A 2D sheet of ordered In₀.₅Ga₀.₅Se in P6₃mc, No. 186 (1L) was studied in HSE06@PBE (remark: doubtful), where its ionization energy equals 6.33 eV.
PdPt₇GeSi₇ in P1, No. 1 was studied in PBEsol, where its calculated energy band gap equals 0.00 eV.
zinc-blende SiGe in F-43m was studied in HSE06, where its calculated energy band gap equals 1.16 eV. Experimentally, Si0.5Ge0.5 (alloy, amorphous) has an optical gap of 1.43 eV (film, hydrogenated a-Si,Ge:H, about 50 at.% Ge, magnetron sputtered, Tauc plot).
Within PBE, the (110) face of tetrataenite (NiFe) (slab thickness = 10.7 Å) is found to have a work function of 4.58 eV.
Within r2SCAN+rVV10, a 2D sheet of 1T-HfSe₂ (4 monolayers) is found to have a calculated direct band gap of 1.704 eV. Measurements on bulk HfSe2 (1T, P-3m1) find a smallest direct gap of 2.02 eV (reflectivity).
Within r2SCAN, Y₂Sc₅InN₈ in C222, No. 21 is found to have a unit-cell edge length a of 6.569 angstrom, a cell length b of 9.240 angstrom and a c-axis length of 6.572 angstrom.
The (10-11) face of As₃P in R-3m, No. 166 (slab thickness = 10.8 Å) was studied in PET-OMAD-S (machine-learned potential), where its surface energy γ equals 0.23 J/m².
Within PBEsol, the (11-20) face of CoNi in R-3m, No. 166 (slab thickness = 6.1 Å) is found to have a mean density of states in a window of roughly ±0.2 eV centred on E_F of 1.310 states/eV per atom and a maximum local spin moment of 1.887 Bohr magnetons.
Neutral H in an interstitial position (Hᵢ) in HfAl in P4/mmm, No. 123 (simulation box of 32 atoms) was studied in r2SCAN, where its mean density of states in a window of roughly ±0.4 eV centred on E_F equals 0.611 states/eV per atom.
Within PET-OMat-S (machine-learned potential), a neutral Sc vacancy defect (Vac(Sc)) in Sc₂Sn₂O₇ in Fd-3m, No. 227 (supercell size: 44 atoms, reference: pure elements) is found to have a formation enthalpy of 12.36 eV.
A (001) film of ZrSb (about 8 Å thick, with Pb for the outermost Sb) was studied in PBEsol, where its mean density of states in a window of roughly ±0.2 eV centred on E_F equals 0.843 states/eV per atom.
Within PBEsol, Heusler TiAlRu2 in Fm-3m is found to have a formation energy from the elements of -0.73 eV per atom.
Within HSE06@PBE, the (110) face of ordered PbS₀.₅Se₀.₅ in P4mm, No. 99 (slab thickness = 15.3 Å) is found to have an ionization energy of 4.76 eV.
The (100) face of Pd₂InSb in Pmma, No. 51 (slab thickness = 10.5 Å) was studied in PBE, where its work function equals 4.35 eV.
Within LDA, a neutral single vacancy (Vac(Al)) (site 2 of 2) in dhcp Al (simulation box of 36 atoms) is found to have a mean density of states in a window of roughly ±0.4 eV centred on E_F of 0.405 states/eV per atom.
A neutral P vacancy defect (Vac(P)) in zinc-blende GaP (32-atom simulation cell, Ga-rich chemical potentials) was studied in PBEsol, where its formation enthalpy equals 2.77 eV.